Q: What does DFT-PBE give for Sn7C (P-43m)?
A: The mean atomic volume is 30.8 Å3/atom.

Q: What does r²SCAN+rVV10 give for rock-salt InN?
A: The mean atomic volume is 12.5 Å3/atom.
Experiment gives InN (P63mc) a volume of 15.39 Å³/atom (diffraction).

Q: What does DFT-PBEsol give for Ru11Rh (Amm2) (+1.2% biaxial strain in the (010) plane)?
A: The mean atomic volume is 13.6 Å3/atom.

Task: estimate the DFT-PBEsol result for ZB InAs ((001)-plane biaxial strain: -2.4%).
Answer: mean atomic volume 28.1 Å3/atom
In experiments on unstrained InAs (F-43m), the volume is 27.79 Å³/atom (diffraction).

Task: estimate the DFT-PBE result for intermetallic HfNiAl (P-62m).
Answer: mean atomic volume 15.7 Å3/atom

Q: What does PET-OMat-S (machine-learned potential) give for InAl2NSb2 (I-4m2)?
A: The mean atomic volume is 22.9 Å3/atom.

Task: estimate the SevenNet-l3i5 (machine-learned potential) result for SnGeHfSiO8 (Imm2).
Answer: mean atomic volume 10.7 Å3/atom

Task: estimate the DFT-PBEsol result for the cobalt thallium nitride Co3TlN (Pm-3m) (ferromagnetically ordered).
Answer: mean atomic volume 11.2 Å3/atom